DFT results

We ran HSE06 hybrid DFT on CCuNS (space group No. 186) (shear strain of +1.8% between the [0001] and [1-100] directions) and found that its calculated minimum direct band gap is 3.612 eV. Measurements on CCuNS (rhombohedral beta-CCuNS, R3m) find a smallest direct gap of 3.84 eV (film, UV-vis absorption).